Simulation summary

According to DFT-r2SCAN, LaPtSb (space group F-43m) has a total magnetic moment per atom of 0.00 μ_B/atom. At the DFT-HSE06 level, In6TeO12 (space group R-3) shows a calculated direct gap Eg^dir of 2.87 eV. At the DFT-r2SCAN level, BaNi4In (space group F-43m) shows a max. atomic moment of 0.29 μ_B, a net magnetization of 0.11 T, an absolute spin polarisation at the Fermi level of 57 % and an energy advantage of parallel spin alignment over the best alternative arrangement of 9.5 meV per magnetic atom. According to DFT-r2SCAN, TaSbAs (space group P4/nmm) has a crystal density of 10.52 g/cc, a signed distance to the hull of all other phases (positive above) of 287 meV/atom, an atomisation energy per atom of 4.59 eV per atom and a N(EF) of 0.33 per eV per atom. At the DFT-r2SCAN level, MgI2 (space group P-3m1) shows a r2SCAN-calculated ε_inf of 3.58. According to DFT-r2SCAN, KSb(BO3)2 (space group R-3) has a formation energy from the elements of -2.21 eV per atom. According to DFT-r2SCAN, BaNiGa3 (space group I4mm) has a formation energy from the elements of -0.39 eV per atom. At the r2SCAN+rVV10 level, a (112)-oriented surface of CsTaN2 (space group I-42d) (remark: may be polar) shows a surface energy γ of 1.77 J m⁻². According to DFT-r2SCAN, a neutral aluminum-site vacancy (V(Al)) in sinhalite (MgAlBO4) (Al-rich conditions) has a formation enthalpy of 11.23 eV. According to DFT-r2SCAN, HfO2: polar orthorhombic HfO2 with 1 O and 2 Ti added, and 2 Hf removed, in charge state −2, structure 900ba2 has a relative energy (starting structure = 0) of -0.40 eV. At the DFT-r2SCAN level, Pb7Ge2Te10 (space group R-3m) shows a calculated energy gap of 0.00 eV. At the DFT code (PBE) level, Mo Σ5(210) with B shows a work of separation per unit area of 4.97 J m⁻², an embrittling potency of the solute of -1.01 eV per solute, a segregation energy of the least favorably bound solute of -3.55 eV and a grain boundary expansion of 0.467 Å. According to DFT-r2SCAN, wurtz-stannite Ag2CdSnS4 has a total magnetic moment per atom of 0.00 μ_B/atom. At the DFT-r2SCAN level, Li2GeF6 (space group P42/mnm) shows a V/N of 10.1 Å³ per atom. Experiment gives Li2GeF6 (P321) a volume of 10.48 Å³/atom (diffraction). At the r2SCAN+rVV10 level, the (001) surface of MoO3-II (space group P21/m) shows a semilocal ionization energy of 8.89 eV and an electron affinity (semilocal DFT) of 6.56 eV. Experiment gives MoO3 (Pnma) an ionisation energy of 9.5 eV and an electron affinity of 6.4 eV. According to DFT-PBEsol, Co4Zn5Ge3 (space group P4mm) has a formation energy from the elements of -0.12 eV per atom. According to r2SCAN+rVV10, a (001)-oriented surface of Nb3Rh2Pb2 (space group I4/mmm) has a surface energy γ of 0.22 J m⁻². At the DFT-r2SCAN level, HfPtGe (space group Pnma) shows a V/N of 16.8 Å³ per atom. At the r2SCAN+rVV10 level, ZrNBr (space group Pmmn) shows a formation energy from the elements of -1.90 eV per atom. According to DFT-r2SCAN, Nb3Os (space group P4/mmm) has a V/N of 16.8 Å³ per atom. In experiments on Nb3Os (Pm-3n), the volume is 16.93 Å³/atom (diffraction). At the DFT-r2SCAN level, ScW4N6 (space group P-31m) shows a formation energy from the elements of -0.81 eV per atom. At the DFT-r2SCAN level, Mn3AlC (space group Pm-3m) shows a crystal density of 5.46 g/cc, an atomisation energy per atom of 4.36 eV per atom and a N(EF) of 0.515 per eV per atom. At the DFT-r2SCAN level, KLiCdO2 (space group C2/m) shows a r2SCAN-calculated ε_inf of 3.54. At the DFT-PBE level, 1T-LiTiS2 shows a total magnetic moment per atom of 0.00 μ_B/atom. According to DFT-r2SCAN, a (20-3)-oriented surface of Ba5Pd3H2 (space group C2/m) has a work function Φ of 2.16 eV. At the DFT-r2SCAN level, ordered K0.4Na1.6O (space group I4/m) shows a formation energy from the elements of -1.28 eV per atom. According to DFT-PBEsol, LaPtAgSn2 (space group P4/nmm) has a total magnetic moment per atom of 0.00 μ_B/atom. At the DFT-r2SCAN level, RbNdTi2O6 (space group P4/mmm) (remark: 4f levels left out) shows a calculated direct gap Eg^dir of 2.77 eV. According to r2SCAN+rVV10, Zr2ReNi (space group Fm-3m) has a total magnetic moment per atom of 0.00 μ_B/atom. According to DFT-r2SCAN, a (105)-oriented surface of YThN2 (space group I41/amd) has a surface energy γ of 1.43 J m⁻². According to VASP (PBEsol), strained Si:Ga ([Ga] = 1×10¹⁶ cm⁻³, ε = +0.35%) (remark: the next with an even envelope) has an energy separation to the next level of 23.5 meV. According to HSE06, with the vacuum from r2SCAN+rVV10, a (001)-oriented surface of KNaO (space group P4/nmm) has an IP (HSE06) of 2.51 eV and a HSE06 electron affinity of the most stable surface of -1.78 eV.